Computed values

crystal	symmetry	case	method	result	measured
WSe2	No. 187	0.5 GPa	HSEsol	computed energy band gap 1.52 eV	WSe2 (2H, P63/mmc) at ambient pressure: band gap = 1.2 eV
GaAsO4	No. 14	lattice parameters set to ScAsO4 values	rSCAN	hole effective mass (harmonic mean over directions) 1.578 mₑ	-
AlBNP	No. 12	5 GPa	mBJ	hole effective mass (harmonic mean over directions) 0.707 mₑ	-
HfMoNb	No. 129	-	PET-OMAD-S (machine-learned potential)	formation enthalpy -0.06 eV/atom	-
Gd2AgZn	P4/mmm	-1% biaxial strain in the (001) plane	PBEsol	net magnetic moment μ 3.65 μB/atom	-
ErLuNi2Ga4	No. 38	-	HSE12	DOS within ~0.2 eV of E_F 0.288 states/eV per atom; spin polarization around the Fermi energy -8.37 %; largest on-site spin moment 3.050 μB	-
Zr5TiGa2C2	No. 38	-	AM05	DOS within ~0.2 eV of E_F 0.771 states/eV per atom	-
SrGeF	R-3m	-	PET-MAD-S 1.6 (machine-learned potential)	formation enthalpy -2.39 eV/atom	-
Mn2Ir3Ge	P-3m1	at 6 GPa	HSE06	net magnetic moment μ 1.52 μB/atom	-
Ge2Bi2Se5	-	sheet, -0.5% biaxial strain in its plane	PBEsol	electron affinity (EA) 4.80 eV	-
Hg3Zn3S4Se2	No. 156	-1.5% strain applied along the [11-20] axis	HSE06	unit-cell parameter a 4.067 angstrom; c 20.21 angstrom; crystallographic density D_x 6.287 g/cc; ⟨d_NN⟩ 2.452 angstrom; min. Zn–1NN distance 2.334 angstrom; d_max from Zn to its first coordination shell 2.481 angstrom	-
Rb2CdGeSe4	No. 82	I-4 chemical order, 33% hetero-pairs	HSE06	formation enthalpy -0.80 eV/atom	-
CN	Pnnm	-	MACE-MPA-0 (machine-learned potential)	bulk elastic modulus 283 GPa	bulk modulus = 365 GPa (single crystal, single-crystal XRD on decompression)
Mo10B4AsP	I422	-	r2SCAN	unit-cell parameter a 6.013 angstrom; c 11.14 angstrom; crystallographic density D_x 9.140 g/cc; ⟨d_NN⟩ 2.281 angstrom; min. As–1NN distance 2.594 angstrom; d_max from As to its first coordination shell 2.788 angstrom	-
BaSrIrZn6	P3m1	-	HISS	volume 21.6 A^3/atom	-
WVSi3C5	P3m1	-	r2SCAN	computed energy band gap 0.00 eV	-